Simulation summary

Au3AsSe4 in I-42m / DFT-PBEsol / volume 25.1 Å3/atom
VNO in P21/c / PET-MAD-S 1.6 (machine-learned potential) / volume 9.0 Å3/atom
Ti2TaMoC4 in P2/m / optB88-vdW / volume 10.5 Å3/atom
Cs6Au4BrCl in I4/mmm / hybrid DFT (HSE06) / volume 41.0 Å3/atom
Ta2NbS6 in Cm / optPBE-vdW / volume 20.3 Å3/atom
NbVPt2 in P4/mmm / r²SCAN+rVV10 / volume 15.0 Å3/atom
TlBiSe2 in R3m / BEEF-vdW / volume 32.2 Å3/atom
Hf3PtSe8 in P-3m1, under biaxial strain of -0.8% in the (0001) plane / r²SCAN+D3(BJ) / volume 24.0 Å3/atom
VTa4MoC6 in P-3m1 / DFT (r2SCAN) / volume 10.7 Å3/atom
CoGe in Pnma / MS1 / volume 12.6 Å3/atom
Ti2Cr in Cmcm, under biaxial strain of -1% in the (001) plane / SOGGA / volume 14.4 Å3/atom
A15 Mo3Sn in Pm-3n / r²SCAN-L / volume 16.7 Å3/atom
In2Ga2AlP5 in Imm2 / GFN1-xTB (tight binding) / volume 23.4 Å3/atom
PdAgC2 in R-3m / TM / volume 12.4 Å3/atom
LuYTa2O8 in P2 / DFT (r2SCAN) / volume 12.1 Å3/atom
Te in C2 / DFT (LDA) / volume 31.0 Å3/atom [measured: Te (P3221): volume = 33.77 Å³/atom (diffraction)]